Simulation summary

crystal	space group	system	expt.	theory	remark	result
molybdenum ditelluride	-	2D sheet	-	DFT-LDA	-	theoretical minimum direct band gap 1.236 eV
Hf<sub>2</sub>PbCaO<sub>6</sub>	P4/mmm, No. 123	-	-	DFT (PBE)	-	V/N 14.0 Å3/atom
ScYAlN3	P3m1	-	-	PET-OMAD-S (machine-learned potential)	-	polycrystalline shear modulus in the Voigt-Reuss-Hill approximation 40.06 GPa; VRH Young's modulus 109.5 GPa; C11 207.4 GPa; C12 98.83 GPa; C13 90.27 GPa; C33 271.2 GPa
Au<sub>7</sub>InO<sub>4</sub>	C2/m, No. 12	-	-	DFT (PBE)	-	bulk modulus K 66 GPa
cadmium(II) sulfide	P6<sub>3</sub>mc, No. 186	at 0.5 GPa	CdS (hexagonal, P63mc) at ambient pressure: static permittivity = 8.9 (single crystal)	DFT (PBE)	doubtful	static ε<sub>r</sub> 10.1
HgCd<sub>2</sub>F<sub>6</sub>	P-3m1, No. 164	-	-	LDA (VWN)	-	electron effective mass 0.36 mₑ
ordered ZnTe<sub>0.75</sub>S<sub>0.25</sub>	Cm, No. 8	ordering with P1 symmetry, 46% of pairs unlike	-	LAK	doubtful: it includes the strain energy of another functional's geometry	formation enthalpy -0.65 eV/atom
molybdic oxide	-	2D sheet	-	TPSS	-	conduction band minimum below the vacuum level 6.80 eV
Ga3PAsSb	P3m1	-0.75% biaxial strain in the (0001) plane	-	DFT (PBEsol)	-	out-of-plane strain normal to (0001) 0.353 %
K2TaCl6	Fm-3m	-	volume = 27.72 Å³/atom (293 K, diffraction)	PET-MAD-S 1.6 (machine-learned potential)	-	V/N 26.9 Å3/atom
HfMoCN	Pm	+0.5% biaxial strain in the (001) plane	-	DFT (PBEsol)	-	density of states N(E) averaged over approximately E<sub>F</sub> ± 0.4 eV 0.350 states/eV per atom; energy difference ΔE with respect to the unstrained lattice 0.875 meV/atom; mean in-plane stress (negative in compression) 2.455 GPa
ordered Hf<sub>0.75</sub>Zr<sub>0.25</sub>O<sub>2</sub>	Cmmm, No. 65	-	-	SevenNet-l3i5 (machine-learned potential)	-	formation enthalpy -3.42 eV/atom